Calculated properties

According to r²SCAN, an iron interstitial (Fe_i) in strontium aluminate (SrAl2O4) (#173) has a binding energy of one added Fe atom of -4.41 eV, a volume that one added Fe atom takes up of 4.9 Å³ and a change of the cell's net moment with one Fe atom added of 2 μB.
According to r²SCAN, potassium metavanadate (KVO3) (#57) has a shear modulus of 11 GPa and a Young's modulus of 31 GPa.
At the r²SCAN level, the (001) facet of In2AgAsS2 (#119) (remark: may be polar) shows a surface energy of 1.0 J/m2.
At the r2SCAN+rVV10 level, the (100) facet of Sb4SiSe8 (#216) shows a surface energy of 0.2 J/m2.
At the B3LYP level, Zr8MgPb7O24 (#1) shows a calculated band gap of 4.7 eV.
According to an estimate of Ce³⁺'s light (PBEsol ΔSCF and a learned potential's force constants), YSeBr (#59) has an estimated Stokes shift of Ce³⁺ of 0.36 eV and an estimated width of each of Ce³⁺'s two emission bands at 300 K of 230 meV.
At the r2SCAN+rVV10 level, AuLa4O4I3 (#38) shows a calculated band gap of 2.9 eV.
According to r²SCAN, Ti2Mg4C (#164) (no spin) has a volume of 18 Å³/atom.